Compound & Space group & System & Method & Result & lab value \\
\hline
spinel mercury indium sulfide & - & - & revPBE & E$_{f}$ -0.39 eV per atom & - \\
cubic Laves phase GdIr$_{2}$ & - & - & BLYP & spin magnetic moment of Gd 6.95 μB & - \\
K$_{2}$CuGa$_{3}$Se$_{6}$ & C2/c & cell and ions relaxed in r2SCAN+rVV10 & HSE06 with spin-orbit coupling & calculated band gap E$_{g}$ 2.31 eV & - \\
L21 Ni$_{2}$ZrAl & - & - & MS2 & cell volume per atom 14.0 A^3/atom & - \\
cubanite (CuFe$_{2}$S$_{3}$) & Pnma & - & r2SCAN+rVV10 & crystal cohesive energy 4.41 eV per atom & - \\
C15 GdAl$_{2}$ & - & - & r2SCAN, at 300 K with vibrations & cell volume per atom 20.7 A^3/atom & - \\
sillenite Bi$_{12}$TiO$_{20}$ & - & - & r2SCAN0 & E$_{f}$ -1.40 eV per atom & - \\
ScSI & Pmmn & - & optB86b-vdW & E$_{f}$ -1.71 eV per atom & - \\
Na$_{2}$Ga$_{2}$GeS$_{6}$ & Fdd2 & - & r2SCAN+D3 & calculated band gap E$_{g}$ 3.29 eV & band gap 3.29 eV (orthorhombic) \\
V$_{2}$CAs MAX phase & - & - & r2SCANh & unit-cell parameter a 3.098 Å; unit-cell edge length c 11.173 Å & a = 3.11, c = 11.3 Å (MAX phase) \\
indium arsenide & - & - & DFT-r2SCAN & single-crystal elastic constant C33 82.3 GPa; single-crystal elastic constant C44 38.4 GPa; single-crystal elastic constant C66 38.4 GPa & C44 39.6 GPa \\
La3CuGeSe7 & P63 & - & vdW-DF3-opt2 & cell volume per atom 25.3 A^3/atom & volume 25.46 Å³/atom (diffraction) \\